Calculated properties

Task: estimate the PET-OMAD-S (machine-learned potential) result for KLaS2 [R-3m] (+4.5% biaxial strain in the (0001) plane).
Answer: V/N 30 Å3/atom
In experiments on unstrained KLaS2 (R-3m), the volume is 28.79 Å³/atom (300 K, diffraction).

Task: estimate the PBEsol result for Al3P2Sb [I-4m2].
Answer: V/N 23 Å3/atom

Task: estimate the r2SCAN result for hcp Mg.
Answer: V/N 23 Å3/atom
Measurements on it find a volume of 23.79 Å³/atom (diffraction).

Task: estimate the PBEsol result for alpha-MoB2.
Answer: V/N 9 Å3/atom
When it is measured, the volume is 8.27 Å³/atom (diffraction).

Q: What does LDA give for hexagonal diamond Si [P63/mmc]?
A: The V/N is 20 Å3/atom.
In experiments on Si (Fd-3m), the volume is 20.02 Å³/atom (diffraction).

Q: What does PBEsol give for rock-salt BaSe [Fm-3m] (-0.5% biaxial strain in the (001) plane)?
A: The V/N is 35 Å3/atom.
Measurements on unstrained BaSe (Fm-3m) find a volume of 35.94 Å³/atom (diffraction).

Task: estimate the PBEsol result for zinc-blende ZnSe (-1% uniaxial strain along [111]).
Answer: V/N 22 Å3/atom
Experimentally, unstrained ZnSe (F-43m) has a volume of 22.76 Å³/atom (diffraction).

Task: estimate the revPBE result for V2C [P-3m1].
Answer: V/N 11 Å3/atom
When V2C (Pbcn) is measured, the volume is 10.99 Å³/atom (diffraction).

Q: What does PBEsol give for AlB2-type VB2 [P6/mmm]?
A: The V/N is 8 Å3/atom.
In experiments on it, the volume is 7.82 Å³/atom (diffraction).

Q: What does PET-OMat-S (machine-learned potential) give for TaAl [Pm-3m]?
A: The V/N is 17 Å3/atom.

Q: What does PET-OMAD-S (machine-learned potential) give for ordered Ga0.5Al0.5As [P3m1] (+2.4% uniaxial strain along [0001])?
A: The V/N is 23 Å3/atom.

Task: estimate the GFN1-xTB (tight binding) result for ordered In0.5Ga0.5N [R-3m] (-2% biaxial strain in the (0001) plane).
Answer: V/N 12 Å3/atom

Q: What does PBE+D3(BJ) give for BGaP2 [P-4m2]?
A: The V/N is 16 Å3/atom.

Q: What does LDA give for galena (PbS) (+1.2% biaxial strain in the (001) plane)?
A: The V/N is 25 Å3/atom.
When unstrained PbS (Fm-3m) is measured, the volume is 25.86 Å³/atom (120 K, diffraction).

Task: estimate the SevenNet-l3i5 (machine-learned potential) result for YScAlN3 [P3m1] (-1% biaxial strain in the (0001) plane).
Answer: V/N 11 Å3/atom

Q: What does TPSS give for Ti3AlC [Pm-3m]?
A: The V/N is 14 Å3/atom.

Task: estimate the PBEsol result for Na2HF [P4/mmm].
Answer: V/N 13 Å3/atom

Task: estimate the PBE result for ordered HgSe0.5S0.5 [P-4m2].
Answer: V/N 29 Å3/atom

Task: estimate the PET-OMat-S (machine-learned potential) result for PtS [P42/mmc] (at 6 GPa).
Answer: V/N 18 Å3/atom
When PtS (P42/mmc) at ambient pressure is measured, the volume is 18.36 Å³/atom (diffraction).

Q: What does r2SCAN give for TiAl3-type TaGa3?
A: The V/N is 16 Å3/atom.
Experiment gives it a volume of 16.05 Å³/atom (diffraction).

Task: estimate the revTPSS result for ordered AlP0.5Sb0.5 [P-4m2].
Answer: V/N 25 Å3/atom

Q: What does optB88-vdW give for antifluorite Mg2Sn [Fm-3m] (+1.5% biaxial strain in the (001) plane)?
A: The V/N is 27 Å3/atom.
Measurements on unstrained Mg2Sn (Fm-3m) find a volume of 25.73 Å³/atom (diffraction).

Q: What does PBEsol give for ordered CaTe0.75Se0.25 [Pm-3m]?
A: The V/N is 30 Å3/atom.

Q: What does MACE-MPA-0 (machine-learned potential) give for HfRh3 [Pm-3m] (-1.2% biaxial strain in the (001) plane)?
A: The V/N is 15 Å3/atom.
When unstrained HfRh3 (Pm-3m) is measured, the volume is 14.96 Å³/atom (diffraction).